DFT results

MACE-MPA-0 (machine-learned potential) gives RhCo3 intermetallic in Cmmm, no. 65 a Voigt–Reuss–Hill shear modulus of 105.0 GPa and a polycrystalline Young's modulus (Hill) of 269.7 GPa.
PET-MAD-S 1.6 (machine-learned potential) predicts that Rb2Cs2Se3S3 in Cm has an E_form of -1.00 eV per atom.
DFT-PBE predicts that FeCo2Ni in P4mm has a near-Fermi-level density of states (DOS, window half-width ≈ 0.2 eV) of 0.849 states/eV per atom, a mean carrier speed at the Fermi energy of 3.330 10⁵ m/s, a spin polarization ratio near the Fermi energy of -61.00 %, a largest local magnetic moment (spin contribution) of 2.630 μ_B, a Drude plasma energy ħω_p averaged over directions of 6.079 eV and an in-plane Drude plasma frequency of 6.312 eV.
DFT (LDA) gives BaTiO3 in Amm2 an ε∞ (isotropic average) of 5.626 and a directionally averaged long-wavelength refractive index of 2.372. In the lab, it shows a refractive index of 2.395 (orthorhombic, at 589 nm, least principal value). In the lab, BaTiO3 (P4mm) shows an electronic permittivity of 5.76 (approximate, square of visible refractive index 2.4).
DFT-PBEsol gives MgLi3 in P63/mmc a cell volume per atom of 19.8 Å^3/atom.
WC gives BaCoSO in Cmcm, no. 63 (+1.5% uniaxial strain along [010]) a near-Fermi-level density of states (DOS, window half-width ≈ 0.2 eV) of 0.626 states/eV per atom, a spin polarization ratio near the Fermi energy of -56.07 % and a largest local magnetic moment (spin contribution) of 2.280 μ_B. As measured, BaCoSO (Cmcm) has an ordered moment of 2.75 μB (for Co, at 3.5 K, by neutron diffraction, on a powder).
DFT-PBE predicts that CaMoTe2Cl in I-4m2 (remark: doubtful: it includes the strain energy of another functional's geometry) has an E_form of -0.57 eV per atom.
DFT-PBEsol predicts that CuIn5Se8 (copper indium selenide) in P-42m, no. 111 (+2% biaxial strain in the (001) plane) has a unit-cell edge length a of 5.867 angstrom, a length of lattice vector c of 11.18 angstrom, a calculated density of 5.477 g cm⁻³, an average nearest-neighbor distance of 2.530 angstrom, a distance from copper to the closest atom in its first coordination shell of 2.416 angstrom and a maximum first-shell bond length around copper of 2.416 angstrom.